| formula | space group | measured | functional | theoretical band gap Eg [eV] |
|---|---|---|---|---|
| monoclinic Rb1 S2 Sb1 | C2/c | - | HSE | 2.50 |
| orthorhombic Lu-Co-Ga compound LuCoGa | Pnma | - | r²SCAN | 0.00 |
| cubic barium gallium tantalum oxide (Ba2GaTaO6) | Fm-3m | - | DD-r2SCANH with spin-orbit coupling | 6.28 |
| orthorhombic barium cerium ytterbium oxide (BaCeYb2O5) | Cmc21 | - | r2SCAN+U | 0.00 |
| γ-MnO(OH) | P21/c | - | r2SCAN+U | 0.19 |
| CsCu2Br3 | Cmcm | optical gap = 3.89 eV (powder, photoluminescence excitation peak at room temperature) | HSE | 2.99 |
| orthorhombic Li-Mg-Bi compound Li5Mg2Bi3 | Imm2 | - | HSE | 1.04 |
| monoclinic bismuth gallium aluminum oxide (Bi2GaAlO6) | Pm | - | HSE | 3.21 |
| hexagonal manganese nickel beryllium silicide (Mn4Ni3Be3Si2) | P-6m2 | - | r²SCAN | 0.00 |
| hexagonal barium tin tungsten oxide (BaSnWO6) | P6322 | - | r²SCAN | 2.88 |
| KOsMoBr6 | P3m1 | - | r²SCAN | 0.86 |
| rhombohedral Br1 Li7 N2 | R-3m | - | r2SCAN+rVV10 | 1.90 |
| rhombohedral cadmium titanium iodide (CdTiI6) | R3 | - | HSE | 1.72 |
| tetragonal zinc beryllium chromium nitride (Zn2BeCrN4) | I-4 | - | HSE | 2.04 |
| monoclinic Mn1 O5 P1 V1 | C2/c | - | r²SCAN | 0.43 |
| Ba3CrS5 | I4/mcm | - | GGA-PBE | 0.45 |